Crystal  Space group  System  Functional  Remark  Result  experiment
LiZn2GaSe4  I-42m  -  r2SCAN+rVV10  -  calculated minimum direct band gap 2.22 eV  -
FeZr3I3  P21/m  (001) surface  r2SCAN meta-GGA  on (001), next to Zr  DFT-r2SCAN reaction barrier for H2 dissociation from the adsorbed molecular precursor 0.80 eV; activation barrier Ea for dissociative adsorption of H2(g) calculated with the r2SCAN functional 0.691 eV; EFS(H2 dissociation, adjacent fragments, r²SCAN) 0.58 eV; r²SCAN transition state energy for dissociative chemisorption of H2 0.69 eV  -
Ta3In  P4/mmm  (110) surface plane  r2SCAN meta-GGA  -  surface energy 2.1 J/m^2  -
Fe11Ru5  P4/mmm  -  r2SCAN meta-GGA  -  D_calc 9.20 g cm⁻³; formation energy ΔEcp relative to the most competing phases 26 meV/atom; cohesive energy 5.15 eV/atom; electronic density of states at the Fermi level N(EF) 0.68 per eV per atom  -
Zr2Ni3  Fdd2  (101) surface plane, NSP calculation  r2SCAN meta-GGA  -  surface energy 1.9 J/m^2  -
Ca2NF  R-3m  -  HSE06 hybrid DFT  -  calculated minimum direct band gap 3.10 eV  -
TiTaSe4  P2/m  (001) surface plane  r2SCAN+rVV10  -  surface energy 0.2 J/m^2  -
chalcopyrite AgGaSe2  -  -  HSE06 hybrid DFT  -  calculated minimum direct band gap 1.40 eV; calculated Eg^SOC 1.34 eV  band gap 1.8 eV, band gap 1.76 eV (single crystal, 295 K, optical absorption edge)
Ga16Al16SbAs31  Fmm2  (100) surface plane  r2SCAN meta-GGA  -  surface energy 0.8 J/m^2  -
Pd4GeSi  Pnma  (114) surface  r2SCAN meta-GGA  -  E_vac − EF 4.9 eV  -
HfZr4O  C2/c  (10-1) surface plane  r2SCAN+rVV10  -  surface energy 2.3 J/m^2  -
Bi2O2Te  I4/mmm  -  HSE06 hybrid DFT  -  calculated Eg 0.3 eV  -
Fe32O35  P1  -  r2SCAN+U  -  shear modulus G 56 GPa; Young's modulus of elasticity 149 GPa  -
Zr2AuSb3  P-4m2  -  r2SCAN+rVV10  -  average volume per atom 26 Å^3/atom  -
chalcopyrite AgGaS2  I-42d  -  HSE06 hybrid DFT  -  average volume per atom 22 Å^3/atom  volume 21.15 Å³/atom (diffraction)
La2Al7  C2/m  -  r2SCAN meta-GGA  -  net magnetization 0.0 μ_B/atom  -
Cu4CdZnGe2S8  P-42m  -  HSE06 hybrid DFT  -  valence-band Nv*K* at the HSE06 level 2.0; HSE06 hole effective mass along the lightest direction 0.81 m_e; HSE06-calculated hole mass mh along the highest-mass direction 0.89 m_e; minimum vertical separation between the two highest valence bands near the VBM (HSE06) 0.02 eV; assured hole complexity factor calculated with the HSE06 hybrid functional 2.0; assured m*_DOS,h (HSE06) 1.30 m_e  -
YTi2O5  Pmn21  -  r2SCAN+U  -  D_calc 4.30 g cm⁻³; formation energy ΔEcp relative to the most competing phases 71 meV/atom  -
GaAl2N3  Cm  -  r2SCAN meta-GGA  -  high-frequency dielectric constant ε∞ (r2SCAN) 4.56  -
Bi3InO7  C2221  (100) surface plane  r2SCAN meta-GGA  perhaps lowered by a distortion  surface energy 0.6 J/m^2  -
La6Ir3Pt  R3  neutral Ir monovacancy, Ir-rich  r2SCAN meta-GGA  -  E_f 1.7 eV  -
ordered ZnSe0.5S0.5  R3m  -  HSE06 hybrid DFT  -  formation enthalpy -0.9 eV/atom  -
NaPrMo2O8  I-4  -  r2SCAN meta-GGA  4f moments left out  net magnetization 0.0 μ_B/atom  -
Zr7Nb(P2O7)8  P-1  -  PBE0  -  formation enthalpy -2.8 eV/atom  -